First-principles data

When Cl<sub>2</sub>FHSr<sub>2</sub> [No. 115] is calculated with DD-RSH-CAM, the calculated max. energy gap near E<sub>F</sub> is 7.201 eV and the calculated E<sub>gap</sub> (HOMO-LUMO) is 7.201 eV. We ran HSE06+D3(BJ) on gallium-site germanium (next to 1 Ga and 3 Se) in ordered In<sub>0.25</sub>Ga<sub>0.75</sub>Se<sub>0.5</sub>S<sub>0.5</sub> [No. 164] (1 of 18 replaced) and found that its calculated E<sub>gap</sub> (HOMO-LUMO) is 0.000 eV and its maximum spin magnetic moment on a single atom is 0.135 μB. When tantalum-site rhodium in double perovskite AlO<sub>6</sub>Sr<sub>2</sub>Ta (1 of 4 replaced) is calculated with PBEsol, the substitutional energy is 9.15 eV. When NbSi<sub>2</sub>Zr<sub>2</sub> [No. 127] is calculated with HSE06, the density of states within about 0.2 eV of the Fermi energy is 0.323 states/eV per atom. We ran r2SCAN+D3(BJ) on the (001) surface of foordite Nb<sub>2</sub>O<sub>6</sub>Sn (5.6-Å-thick slab) (remark: doubtful: the cells may differ in a second way, such as a distortion that only some of them made, so their differences needn't come from the stated change) and found that its conduction band minimum below the vacuum level is 3.89 eV. When the (100) surface of FeGa<sub>2</sub>Y<sub>8</sub> [No. 12] (8.5-Å-thick slab) is calculated with HSE03 (remark: doubtful: it includes the strain energy of another functional's geometry), the surface energy γ is 1.15 J/m2. When a (010) film of Li2TlCl3 (about 8 Å thick (on the ordered crystal's own axes), with Rb for the outermost Tl) is calculated with TASK, the ionisation energy is 6.28 eV. When copper-site tin in CuO [No. 131] (1 of 16 replaced) is calculated with r2SCAN, the density of states within about 0.4 eV of the Fermi energy is 0.569 states/eV per atom. When a neutral Sb interstitial in Ca3Cu2Mn2Sb4 [P-3m1] (33-atom cell) is calculated with PBEsol, the largest displacement magnitude among host-lattice atoms is 2.567 Å. We ran PBEsol on a slab cut parallel to the (001) plane of Ni<sub>3</sub>P (approximately 10 Å thick, with Cu on the outermost Ni sites) and found that its work function Φ is 3.89 eV. We ran r2SCAN on the neutral molybdenum vacancy (site 4 of 4) in Mo<sub>15</sub>Nb [No. 221] (32 atoms/cell) and found that its density of states within about 0.4 eV of the Fermi energy is 0.567 states/eV per atom. When AgCu<sub>8</sub>Pt<sub>3</sub> [No. 12] is calculated with PBEsol, the incompressibility is 192 GPa. When neutral aluminum on the arsenic site (next to 3 Al and 1 In) in ordered In<sub>0.25</sub>Al<sub>0.75</sub>As<sub>0.75</sub>Sb<sub>0.25</sub> [No. 38] (32 atoms/cell) is calculated with r2SCAN, the calculated max. energy gap near E<sub>F</sub> is 0.386 eV and the calculated E<sub>gap</sub> (HOMO-LUMO) is 0.000 eV. When the (110) surface of MgRhRuZr [No. 216] (8.9-Å-thick slab) is calculated with HSE03, the density of states within about 0.2 eV of the Fermi energy is 0.531 states/eV per atom. We ran PBEsol on the (110) surface of CrRh [No. 123] (11.1-Å-thick slab) (remark: doubtful) and found that its work function Φ is 4.73 eV. We ran r2SCAN+rVV10 on a sheet of Sb2SSe2 [R3m] (3 layers) (remark: doubtful: the gap is so narrow that the bands may be inverted) and found that its CBM effective mass is 0.14 m_0. We ran MACE-MPA-0 (machine-learned potential) on the (110) surface of AgInSn<sub>2</sub> [No. 123] (11.7-Å-thick slab) and found that its surface energy γ is 0.38 J/m2. We ran r2SCAN on As<sub>4</sub>Mn<sub>7</sub> [No. 187] (remark: doubtful) and found that its density of states within about 0.4 eV of the Fermi energy is 0.564 states/eV per atom. We ran PBEsol on CeSb [No. 225] and found that its atomic volume is 30.7 Å³ per atom. We ran HSE06 on the (100) surface of FePd<sub>8</sub> [No. 139] (8.2-Å-thick slab) and found that its magnetization M is 0.76 μ_B/atom. When the (101) surface of W3B2 [P4/mbm] (5.6 Å film) is calculated with r2SCAN, the surface energy γ is 3.44 J/m2. We ran PBEsol+DMFT on S<sub>4</sub>VZr [No. 7] and found that its largest paramagnetic-state d-shell local moment at long times is 1.090 μB and its largest instantaneous d-shell moment m<sub>inst</sub> is 1.966 μB. When W2MoN3 [P1] is calculated with LDA, the density of states within about 0.4 eV of the Fermi energy is 0.540 states/eV per atom. When Li<sub>3</sub>NbO<sub>4</sub> [No. 31] is calculated with r2SCAN+D3(BJ)-ATM, the atomic volume is 11.0 Å³ per atom. Experimentally, Li3NbO4 (C2/m) has a volume of 9.39 Å³/atom (20 K, diffraction). We ran r2SCAN+D3(BJ) on an ultrathin sheet of ordered Sr<sub>0.5</sub>Ca<sub>0.5</sub>I<sub>2</sub> [No. 10] (1 ML) and found that its calculated direct band gap is 4.512 eV. We ran LDA on rhodium-site cobalt (5-fold site) in HfRh<sub>6</sub>Si<sub>4</sub> [No. 187] (1 of 18 replaced) (remark: doubtful: it includes the strain energy of another functional's geometry) and found that its substitutional energy is 0.51 eV. We ran PBEsol on ordered In<sub>0.4</sub>Ga<sub>0.2</sub>Al<sub>0.4</sub>N [No. 22] (remark: doubtful: it relaxed to a cell whose proportions differ from the given one's by over 8%) and found that its atomic volume is 12.5 Å³ per atom. When the (101) surface of K2SCl4Br2 [I4/m] (17.0 Å film) is calculated with PBEsol, the ionisation energy is 6.25 eV. We ran PBEsol on the (110) surface of MnMoTa<sub>2</sub> [No. 123] (6.6-Å-thick slab) and found that its density of states within about 0.2 eV of the Fermi energy is 1.074 states/eV per atom and its maximum spin magnetic moment on a single atom is 1.198 μB. We ran BLYP on Sb substituting for P in GaAl4P4As [I-4] (1 in 16) (remark: doubtful: it includes the strain energy of another functional's geometry) and found that its substitutional energy is 1.31 eV. When the (110) surface of Y3ScIn4 [P4/mmm] (10.3 Å film) is calculated with r2SCAN, the average nearest-neighbour interatomic distance is 3.176 Å, the film thickness measured between the outermost atomic centers is 8.024 Å and the minimum atomic pair distance r<sub>min</sub> is 3.040 Å. We ran r2SCAN on the neutral magnesium vacancy in La<sub>2</sub>MgNY [No. 123] (30-atom simulation cell, with respect to the elemental phases) and found that its ΔE<sub>f</sub> is 1.98 eV.